Calculated properties

When PbZr0.5Ti0.5O3 (alloy, P4mm) is measured, the static permittivity is 641 (298 K, capacitance bridge). We ran DFT-PBE on lead zirconate titanate 50/50 (space group Pmm2, orthorhombic) and found that its static εr is 144.9.
We ran DFT-PBEsol on scandium indium gallium nitride (Sc₃In₂GaN₆) (space group P3m1, trigonal) (remark: doubtful) and found that its static εr is 14.0.